Calculated properties

At the MACE-MPA-0 (machine-learned potential) level, Y₂CoTiO₆ [P4/mmm] (remark: without LO-TO splitting) shows a top optical phonon of 678 cm⁻¹. At the DFT-PBEsol level, cubic gallium monoarsenide (+1% biaxial strain in the (110) plane) (remark: without LO-TO splitting) shows a top optical phonon of 261 cm⁻¹. In experiments on unstrained GaAs (F-43m), the highest zone-centre phonon is 269 cm⁻¹ (far-infrared ellipsometry). According to revTPSS, a sheet of MoS2 (remark: without LO-TO splitting) has a top optical phonon of 469 cm⁻¹. At the PET-OMat-S (machine-learned potential) level, L12 PtNi₃ (at 4 GPa) (remark: without LO-TO splitting) shows a top optical phonon of 266 cm⁻¹. At the DFT-PBE level, BaSrGa4 [Pmmm] (on the lattice of BaCaGa4) (remark: without LO-TO splitting) shows a top optical phonon of 218 cm⁻¹. At the DFT (LDA) level, KAg₂Cl₃ [Immm] (on the lattice of KNa2Cl3) (remark: without LO-TO splitting) shows a top optical phonon of 244 cm⁻¹. According to PET-OMat-S (machine-learned potential), FeAuSi₂ [Pmn2₁] (remark: without LO-TO splitting) has a top optical phonon of 431 cm⁻¹. According to PET-MAD-S 1.6 (machine-learned potential), Nb₅CN₄ [R3̄m] (remark: without LO-TO splitting) has a top optical phonon of 620 cm⁻¹. At the rigid-ion Morse (force field) level, SnGe₂O₆ [C2/c] (remark: without LO-TO splitting) shows a top optical phonon of 1026 cm⁻¹. According to PET-MAD-S 1.6+D3(BJ) (machine-learned potential), ordered In₀.₇₅Ga₀.₂₅Se₀.₅S₀.₅ [P3m1] (remark: without LO-TO splitting) has a top optical phonon of 301 cm⁻¹. At the DFT-PBEsol level, HfSn₃O₈ [C222] (remark: without LO-TO splitting) shows a top optical phonon of 756 cm⁻¹. At the MACE-MPA-0 (machine-learned potential) level, copper(I) gallium oxide (CuGaO₂) [P4/mmm] (remark: without LO-TO splitting) shows a top optical phonon of 475 cm⁻¹. When CuGaO2 (rhombohedral delafossite, R-3m) is measured, the highest zone-centre phonon is 729 cm⁻¹ (Raman spectroscopy). At the EAM (force field) level, PtAu [P4/mmm] (+1% biaxial strain in the (110) plane, other dimensions held) (remark: without LO-TO splitting) shows a top optical phonon of 129 cm⁻¹. According to DFT-PBE, GaBP2 [P3m1] (+1% uniaxial strain along [0001]) (remark: without LO-TO splitting) has a top optical phonon of 683 cm⁻¹. At the DFT-PBEsol level, zinc metatitanate (ZnTiO₃) [Pm3̄m] (at 8 GPa) (remark: without LO-TO splitting) shows a top optical phonon of 697 cm⁻¹. At the MACE-MPA-0 (machine-learned potential) level, BaAu₅ [P6/mmm] (remark: without LO-TO splitting) shows a top optical phonon of 143 cm⁻¹.